Simulation summary

[DFT (r2SCAN)] Nb3 Sn2 Ta1 [Amm2]: ρ = 10.10 g/cc, mean nearest-neighbor separation = 2.900 angstrom, length of lattice vector a = 5.018 angstrom, b-axis lattice constant = 5.020 angstrom, lattice constant c = 9.097 angstrom, mean distance between the tantalum site and the 14 closest atoms = 3.118 angstrom
[DFT (r2SCAN)] As4 Ga2 P1 Sb3 [Imm2]: lowest zone-center optical phonon frequency (negative if imaginary) = -36.68 cm-1
[PET-OMat-S (machine-learned potential)] Ge1 Sn1 [R-3m], ε_biax = +2% in the (0001) plane: volume = 31.3 Å^3/atom
[DFT (r2SCAN)] chalcopyrite zinc tin diarsenide, under uniaxial strain of -2.4% in the [001] direction (remark: without LO-TO splitting): highest-frequency Γ mode without LO–TO splitting = 237 cm-1
[hybrid DFT (HSE06)] Al2 C3 Ta1 [P-3m1], ε_biax = +1% in the (10-10) plane: calculated band gap = 0.00 eV
[DFT (r2SCAN)] Au2 B1 [Pnnm]: lowest zone-center optical phonon frequency (negative if imaginary) = -29.90 cm-1
[r2SCAN+D3(BJ)-ATM] Cs2KRbAu2P2 [Pm] (remark: doubtful): ε∞ (isotropic average) = 6.196, zero-frequency electronic refractive index (directional average) = 2.489
[PBEsol+SOC] Ca2 Gd1 O3 [P-3m1] (remark: not the ground state): density of states N(E) averaged over approximately EF ± 0.2 eV = 0.351 states/eV per atom, maximum spin magnetic moment on a single atom = 6.663 μB, highest atom-resolved orbital moment mL in absolute value = 0.138 μB
[mBEEF] N4 Ti2 W1 Zr1 [Pmm2] (remark: doubtful: it includes the strain energy of another functional's geometry): E_form = -1.31 eV atom⁻¹
[hybrid DFT (HSE06)] ZnGeP2 [P-4m2], +3% biaxial strain in the (001) plane, other dimensions held: calculated direct gap Eg,dir = 0.903 eV; vs experiment: unstrained ZnGeP2 (chalcopyrite, I-42d): smallest direct gap = 2.37 eV (298 K)
[TM] Ag2 Pb1 S4 Sr1 [I-42m], uniaxially strained by +1.5% along [100], zero transverse strain: density of states N(E) averaged over approximately EF ± 0.2 eV = 0.580 states/eV per atom
[DFT (PBEsol)] Mg1 S4 Zn3 [P-43m]: static relative permittivity = 8.5
[DFT (PBEsol)] diplatinum silicide (Pt2Si) [P4/nmm]: Drude plasma energy ħω_p averaged over directions = 2.936 eV, in-plane Drude plasma frequency = 3.006 eV, ωp ∥ c = 2.792 eV, ρ × λ (directional average) = 31.63 10⁻¹⁶ Ω m², ρλ figure of merit for basal-plane transport = 28.53 10⁻¹⁶ Ω m², out-of-plane (c-axis) ρλ product = 40.38 10⁻¹⁶ Ω m²
[DFT (PBEsol)] Ag2 Mg1 Sr1 Zn2 [P-3m1]: volume = 21.1 Å^3/atom
[DFT (LDA)] Be3 Hg1 Te4 [P-43m], ε_biax = +3% in the (110) plane, all other strains zero (remark: without LO-TO splitting): highest-frequency Γ mode without LO–TO splitting = 457 cm-1
[DFT (r2SCAN)] wolframite indium orthotantalate [P2/c], under uniaxial strain of -0.5% in the [010] direction: lowest zone-center optical phonon frequency (negative if imaginary) = 108.6 cm-1, ε∞ (isotropic average) = 4.497, zero-frequency electronic refractive index (directional average) = 2.120
[PET-OMat-S (machine-learned potential)] CsRb3K2Tl2Te4 [Pm] (remark: without LO-TO splitting): highest-frequency Γ mode without LO–TO splitting = 115 cm-1
[DFT (r2SCAN)] Ga1 In2 Na3 O6 [P-31m], under uniaxial strain of +2% in the [0001] direction: lowest zone-center optical phonon frequency (negative if imaginary) = 78.83 cm-1, ε∞ (isotropic average) = 3.475, zero-frequency electronic refractive index (directional average) = 1.864, double refraction (ne − no) = -0.190
[PET-OMat-S (machine-learned potential)] Ge1 Pd1 Ti1 [F-43m], ε_biax = -0.75% in the (110) plane (remark: without LO-TO splitting): highest-frequency Γ mode without LO–TO splitting = 249 cm-1
[rVV10] carbon diselenide (CSe2) [Cmce], at 3 gigapascals: volume = 23.4 Å^3/atom
[hybrid DFT (HSE06)] Ag5 Sb1 Sn1 [P4/mmm]: lowest zone-center optical phonon frequency (negative if imaginary) = 22.30 cm-1
[HISS] Ag2 Al1 [I4/mmm]: volume = 16.5 Å^3/atom
[BEEF-vdW] Mg1 Sc1 Zn1 [P-62m]: density of states N(E) averaged over approximately EF ± 0.2 eV = 0.764 states/eV per atom
[vdW-DF-cx] Pb4 S1 Se1 Sn2 Te4 [Cm] (remark: doubtful: the gap is so narrow that the bands may be inverted): directionally averaged hole effective mass (harmonic mean) = 0.077 m₀
[PBEsol+D3(BJ)] aluminium nitride (AlN) [P4_2/mnm], under uniaxial strain of +1.5% in the [110] direction: volume = 10.9 Å^3/atom; vs experiment: unstrained AlN (P63mc): volume = 10.43 Å³/atom (diffraction)
[DFT (r2SCAN)] Hg5 Se4 Te1 [R3m] (remark: without LO-TO splitting): highest-frequency Γ mode without LO–TO splitting = 173 cm-1
[DFT (PBEsol)] Cs2MoOF5 [I4mm], -3.6% biaxial strain in the (001) plane, other dimensions held: magnetic moment per atom = 0.11 μB per atom
[mBEEF] Ru1 Ti3 [Cmcm]: E_form = -0.40 eV atom⁻¹
[hybrid DFT (HSE06)] Ba2 Pd1 Rh1 [R3m] (remark: without LO-TO splitting): highest-frequency Γ mode without LO–TO splitting = 207 cm-1
[DFT (PBEsol)] Ge1 Na2 Pb1 Se4 [Cm], ε_biax = +1.5% in the (010) plane: calculated direct gap Eg,dir = 1.326 eV
[DFT (PBEsol)] La2ZnSn [Pmm2]: calculated band gap = 0.00 eV
[v2-sregTM] beta-BaHfP2O8 (remark: doubtful): directionally averaged hole effective mass (harmonic mean) = 2.713 m₀